crystal, space group, case, theory, remark, result, experimental value
trigonal Zn₆Te₅S, P31m, -, HSE06@PBE, -, theoretical energy band gap 1.92 eV, -
diaspore (HAlO₂), Pnma, -, GGA-PBEsol, -, wavenumber of the lowest-lying optical phonon at the Brillouin zone centre (negative if imaginary) 175.4 cm⁻¹; average ε∞ 3.131; zero-frequency electronic refractive index (directional average) 1.770, "refractive index 1.72 (diaspore, average index)"
tetragonal GaAl₂PAs₂, I-4m2, -, r²SCAN, without LO-TO splitting, maximum zone-center phonon frequency (no LO-TO splitting) 423 cm⁻¹, -
1T-TiSe2, P-3m1, -, LDA, -, DOS within ~0.2 eV of EF 0.329 states/eV per atom; avg. Fermi velocity vF 4.255 10⁵ m/s, -
cubic CdZnGa₄O₈, F-43m, -, LDA, -, me* 0.22 m_e, -
rhombohedral RuIrSi₄, R-3m, +1% biaxial strain in the (0001) plane, SCAN, -, DOS within ~0.2 eV of EF 0.512 states/eV per atom, -
tetragonal YSc₂InN₄, I-4m2, +2.25% biaxial strain in the (001) plane, GGA-PBEsol, -, V/N 12.8 Å³/atom, -
rhombohedral Be₂Zn₃S₄Se, R3m, -, PBE0, -, theoretical minimum direct band gap 4.724 eV, -
rhombohedral Cu₂Ag₄GaSi, R-3m, -, GGA-PBEsol, -, DOS within ~0.2 eV of EF 0.283 states/eV per atom, -
rhombohedral Li₂TaNbO₆, R-3, at 5 GPa, GGA-PBE, -, me* 0.64 m_e, -
cubic AgCuAl₂, Fm-3m, -, PET-OMat-S (machine-learned potential), -, V/N 15.0 Å³/atom, -
trigonal In₃P₂As, P3m1, -, HSE, -, theoretical minimum direct band gap 0.542 eV, -
hexagonal BAs, P-6m2, -, GFN1-xTB (tight binding), -, Hill shear modulus 36.83 GPa; Young's modulus (Voigt–Reuss–Hill average) 94.74 GPa; second-order elastic constant C11 397.2 GPa; second-order elastic constant C12 152.9 GPa; second-order elastic constant C13 -0.14 GPa, "BAs (cubic, F-43m): Young's modulus 388 GPa (single crystal); BAs (zincblende, F-43m): shear modulus 128 GPa (single crystal, averaged)"
9R-BaMnO₃, R-3m, -, GGA-PBEsol, not the ground state, V/N 12.8 Å³/atom, volume 12.93 Å³/atom (diffraction)
trigonal GeScSb₃Te₇, P3m1, -, GGA-PBEsol, doubtful: it includes the strain energy of another functional's geometry, heat of formation -0.33 eV atom⁻¹, -
monoclinic YSc₄GaN₆, Cm, -, r²SCAN, -, directionally averaged hole effective mass (harmonic mean) 0.645 m_e, -